DFT results

Ni3FeS4 [I-42m] by GGA-PBEsol -> formation energy from the elements -0.43 eV atom⁻¹
Ca2VO4 [I4/mmm] by PBEsol+DMFT -> largest lasting magnetic moment of any d shell in the paramagnetic regime 0.637 μ_B, max. d-shell μ_inst 1.573 μ_B, QP mass enhancement 2.022
MgSiO3 post-perovskite [Cmcm], at 4.5 GPa by HSE -> V/N 7.9 Å³/atom; vs experiment: MgSiO3 (Pbca) at ambient pressure: volume 10.39 Å³/atom (diffraction)
WNb3S7Te [Pm], (001) plane strained biaxially by +2.4% by LAK -> DOS within ~0.4 eV of EF 0.511 states/eV per atom